Calculated properties

According to PBEsol, PtNi (R-3m) has a net spin moment of 0.5 μ_B/atom. When Ni0.5Pt0.5 (alloy, Fm-3m) is measured, the saturation moment per atom is 0.22 μB (average moment per atom).
At the vdW-DF2 level, Li3Mn (P4/mmm) shows a net spin moment of 0.0 μ_B/atom.
According to PBE, cubic VSrO3 (ferromagnetic (001) planes stacked antiferromagnetically) (remark: doubtful) has a net spin moment of 0.0 μ_B/atom.
At the r2SCAN level, VNb2N3 (Immm) (external pressure of 4.5 GPa) shows a net spin moment of 0.3 μ_B/atom.
At the LDA level, Mn2SeTe (P-6m2) (-0.5% biaxial strain in the (11-20) plane) shows a net spin moment of 0.0 μ_B/atom.
According to LDA, a sheet of CrTe2 (-1.6% uniaxial strain along the shortest lattice vector) has a net spin moment of 0.8 μ_B/atom.
At the LDA level, Co2Si (Fm-3m) (ferromagnetic (110) planes stacked antiferromagnetically) shows a net spin moment of 0.0 μ_B/atom.
At the r2SCAN+rVV10 level, CoNaCs2F6 (R-3m) shows a net spin moment of 0.4 μ_B/atom.
According to revPBE, Ti2NbZrO8 (C222) has a net spin moment of 0.0 μ_B/atom.
At the PBE+U level, VNbSr2O7 (Cmc2_1) shows a net spin moment of 0.0 μ_B/atom.
At the PBEsol level, Co6NbTi (P-6m2) (shear strain of +1.5% between the [0001] and [1-100] directions) shows a net spin moment of 0.0 μ_B/atom.
At the r2SCAN level, Ta2Cr2Zn2O9 (C2) shows a net spin moment of 0.5 μ_B/atom.
According to LAK, Co3Ir2Ru (P3m1) has a net spin moment of 1.0 μ_B/atom.
At the PBEsol level, B2 CoFe (Pm-3m) (+1% uniaxial strain along [111]) shows a net spin moment of 2.2 μ_B/atom. When unstrained CoFe (ordered CsCl type, Pm-3m) is measured, the saturation moment per atom is 2.5 μB (298 K, atomically ordered, approximate value).
According to r2SCAN, Ni3Co3Fe2 (P4mm) has a net spin moment of 1.6 μ_B/atom.
At the PBEsol+U level, CuCs3F5 (P4/mbm) (uniaxial [110] strain of +1.5%) shows a net spin moment of 0.1 μ_B/atom.
At the revPBE level, Mg3VO4 (Pm-3m) shows a net spin moment of 0.0 μ_B/atom.
According to MS2, SnGaNiMn (F-43m) has a net spin moment of 1.0 μ_B/atom.
According to WC, VNaOH3 (P-1) (at the lattice parameters of NaNbOH3) has a net spin moment of 0.2 μ_B/atom.
At the LDA level, Pt2Pd2GeNi (Pmmm) (at the lattice parameters of Pt2Pd2GeSi) shows a net spin moment of 0.2 μ_B/atom.
According to r2SCAN, Ag2Mn2F7 (Imma) has a net spin moment of 0.8 μ_B/atom.
According to r2SCAN, GaCoKF6 (Imma) has a net spin moment of 0.0 μ_B/atom.
According to PBE, TaFePb2O6 (Fm-3m) (external pressure of 4 GPa) has a net spin moment of 0.5 μ_B/atom.
At the PBE level, MnPb2S3 (C2/m) (biaxially strained by +1.6% in the (100) plane) shows a net spin moment of 0.0 μ_B/atom.